We ran DFT (PBEsol) on Ta2O5 (C2/m) (uniaxially strained by +1.6% along [001]) and found that its calculated smallest direct gap is 3.319 eV. When unstrained Ta2O5 (Amm2) is measured, the band gap is 4.0 eV (powder, diffuse reflectance).
When Ge2H8N2 (P21/c) (under an applied pressure of 2 GPa) is calculated with DD-r2SCANH, the calculated smallest direct gap is 5.478 eV.
When Ga5N3As2 (C2) is calculated with DFT (PBEsol), the calculated smallest direct gap is 0.516 eV.
We ran HSE06 hybrid DFT on AgPb2GaS4 (Pmn21) and found that its calculated smallest direct gap is 2.122 eV.